Calculated properties

DFT-PBE gives tetragonal Fe2Si2Y (#139) a density of 5.71 g/cm^3, an energy relative to competing phases of -65 meV/atom, an E_coh per atom of 5.31 eV per atom and a density of states at the Fermi energy of 0.92 per eV per atom.

r2SCAN+rVV10 predicts that tetragonal BaHg2Te4Zn (#121) has a magnetic moment of 0.00 μ_B/atom.

DFT-PBE gives rhombohedral Cs6RbS3 (#148) an E_form of -0.89 eV per atom.

DFT-r2SCAN predicts that triclinic CoCuF6Na2 (#1) has a density of 3.92 g/cm^3, an energy relative to competing phases of 17 meV/atom and an E_coh per atom of 4.02 eV per atom.

r2SCAN+rVV10 predicts that tetragonal AgO4S (#82) has a volume per atom of 12.9 Å^3/atom.

When ITl (Cmcm) is measured, the band gap is 2.87 eV (single crystal, 2 K, polarised reflectance). r2SCANh predicts that orthorhombic ITl (#63) has a calculated band gap of 2.98 eV.

r2SCAN+rVV10 predicts that InCl (Fm-3m) has a calculated direct band gap of 1.38 eV.

DFT-r2SCAN gives tetragonal Ge4LiMg2Mn5 (#99) a density of 5.07 g/cm^3, an energy relative to competing phases of 21 meV/atom, an E_coh per atom of 3.30 eV per atom and a density of states at the Fermi energy of 0.38 per eV per atom.

DFT-PBE gives Ca5Ni2B4N6 (P4mm) (no spin) a volume per atom of 13.7 Å^3/atom.

r2SCAN+rVV10 predicts that trigonal Ba2BrF3 (#164) has a magnetic moment of 0.00 μ_B/atom.

r2SCAN+rVV10 predicts that Cr(SeO3)2 (P21/c) has a volume per atom of 12.8 Å^3/atom.

DFT-r2SCAN predicts that hexagonal BS3Tb (#176) has an E_form of -1.33 eV per atom.